Simulation summary

1. ordered Sn$_{0.1875}$Si$_{0.3125}$Ge$_{0.5}$ [Pmm2, orthorhombic]: PBE lattice constant a 4.113 Å, lattice constant b 8.235 Å, lattice constant c 11.70 Å, density 4.515 g/cm³, mean distance to the nearest neighbour 2.491 Å
2. CsCl-type CoAl: LDA bulk modulus 210 GPa [measured: bulk modulus = 162 GPa]
3. CoPd [Cmmm], -1% uniaxial strain along [001]: PBEsol density of states within about 0.2 eV of the Fermi level 0.990 states/eV per atom, spin polarisation near the Fermi level -73.01 %, largest spin moment on one atom 1.883 μB, energy relative to the unstrained cell 0.542 meV/atom, uniaxial stress, positive in tension -1.358 GPa [measured: unstrained Co0.5Pd0.5 (alloy, Fm-3m): ordered moment = 1.97 μB (for Co, magnetic diffuse neutron scattering)]
4. IrRh$_2$ [P-3m1, trigonal]: PET-MAD-S 1.6 (machine-learned potential) volume 13.9 Å³/atom
5. Ga2AlAs3 [Imm2], +1% biaxial strain in the (001) plane: HSE06@PBE calculated band gap 1.55 eV
6. Ta$_2$O$_5$ [Cmmm, orthorhombic], under +3% shear between [010] and [100]: PBE calculated smallest direct gap 2.947 eV [measured: unstrained Ta2O5 (Amm2): band gap = 4.0 eV (powder, diffuse reflectance)]
7. TiCo6Ge3Si3 [P-6m2]: r2SCAN volume 12.0 Å³/atom
8. ordered BaZr$_{0.5}$Ti$_{0.5}$O$_3$ [Pmm2, orthorhombic], P = 9 GPa: MACE-MPA-0 (machine-learned potential) volume 13.7 Å³/atom
9. Li$_2$TaSbO$_6$ [R3, rhombohedral], under +1.5% shear between [0001] and [11-20]: PBEsol static dielectric constant 23.4
10. Rb$_2$Sn$_2$O$_5$ [P4/mmm, tetragonal], uniaxial [100] strain of -2.4%: SevenNet-0 (machine-learned potential) energy relative to the unstrained cell 1.834 meV/atom, uniaxial stress, positive in tension -1.446 GPa
11. Sn$_2$AsI [R-3m, rhombohedral]: TPSS (remark: doubtful) density of states within about 0.2 eV of the Fermi level 0.128 states/eV per atom
12. BaSrZr2O6 [P4/mmm], -2.4% biaxial strain in the (110) plane: PBE volume 14.4 Å³/atom
13. Co$_6$Cu [R-3m, rhombohedral]: WC calculated band gap 0.00 eV
14. Ca3P2 [P-3m1], +2% uniaxial strain along [11-20], other dimensions held: GW (G0W0@PBE) calculated smallest direct gap 2.581 eV
15. Si$_2$COS [Cc, monoclinic], uniaxial [010] strain of -2.4%: WC (remark: doubtful) electron effective mass 0.62 m_e
16. NaAuO [P4/mmm, tetragonal]: WC lowest optical phonon at the zone centre (negative if imaginary) -130.6 cm⁻¹